Compound  Space group  System  Theory  Cell volume per atom [Å³/atom]  measured
HfTaTi2Si4  Pmmm  +1% biaxial strain in the (001) plane  PET-MAD-S 1.6 (machine-learned potential)  16  -
SnPbBr6  R3  -  PBE+D3(BJ)  34  -
hexagonal tungstic oxide  P6/mmm  at 8 GPa  DFT-PBEsol  14  WO3 (P6/mmm) at ambient pressure: volume = 14.99 Å³/atom (diffraction)
V2NbTa5C8  P2/m  +1.5% uniaxial strain along [100]  DFT (r2SCAN)  11  -
VNb2N3  P-6m2  +2.4% biaxial strain in the (0001) plane  CHGNet 0.3.0 (machine-learned potential)  11  -
Sc2LaS4Br  P4/mmm  -  DFT-PBEsol  29  -
SnHfSSe3  P3m1  +1% biaxial strain in the (0001) plane  PBE+D3(BJ)  24  -
B2 AlSc  -  -1% biaxial strain in the (001) plane  DFT-PBEsol  19  -
AlZrCN  P4/mmm  +1.5% biaxial strain in the (001) plane  DFT-PBEsol  11  -
WMoS3Se  P3m1  -  PET-OMat-S+D3(BJ) (machine-learned potential)  18  -
Sn2In2Li2Sb3As  Fmm2  -  DFT-PBE  30  -
calcium difluoride  P42/mnm  -  PET-MAD-S 1.6+D3(BJ) (machine-learned potential)  16  CaF2 (Fm-3m): volume = 13.50 Å³/atom (100 K, diffraction)
tetragonal silicon(IV) sulfide  -  -3% uniaxial strain along [100]  DFT-PBE  23  unstrained SiS2 (I-42d): volume = 21.34 Å³/atom (diffraction)
Al8P7As  Pmm2  -  GFN1-xTB (tight binding)  21  -
Ti6TaNbSi8  Pmm2  -  DFT-PBE  15  -
Sn6Mn6Hf  P6/mmm  -  DFT-PBEsol  17  -
InScLu2N4  I-4m2  -2.25% biaxial strain in the (110) plane  MACE-MPA-0 (machine-learned potential)  12  -
D019 GaTi3  P63/mmc  -  DFT-PBEsol  16  volume = 16.54 Å³/atom (diffraction)
TaSrTe3  P63/mmc  -  DFT-PBE  32  -
NbHfPb2O6  P4/mmm  -0.75% biaxial strain in the (001) plane  PET-MAD-S 1.6 (machine-learned potential)  14  -
K4Au6S5  P31m  -  DFT-PBEsol  28  K4Au6S5 (P-62c): volume = 26.39 Å³/atom (diffraction)
LiBiO3  R-3  -  revTPSS  13  -
SiGe  Cm  at 3 GPa  GFN1-xTB (tight binding)  23  -
arsenic(III) telluride  C2/m  -  r2SCAN+rVV10  29  volume = 28.25 Å³/atom (diffraction)